compound, symmetry, case, functional, computed smallest direct gap [eV], experiment
NaVOCl4, C2, -, HSE06+D3(BJ), 2.526, -
MgTe, F-43m, "ε_[110] = +1.2%, uniaxial", HSE06, 3.215, unstrained MgTe (F-43m): band gap 3.6 eV
Sr2PtH4, I4/mmm, -, B3PW91, 2.331, -
ordered Sc0.25In0.25Al0.5N, C2/m, "(001) biaxial strain, ε = +1%", TPSSh, 2.834, -
BaSrGa4S4Se4, C222, at 4 GPa, HSE06, 3.301, -
Ba3OTe2, P-3m1, -, PBEsol, 1.526, -
Li3N, Pm-3m, -, TPSS, 1.594, -
K2NaIrH6, Fm-3m, "(110) biaxial strain, ε = +0.8%", PBEsol, 2.401, -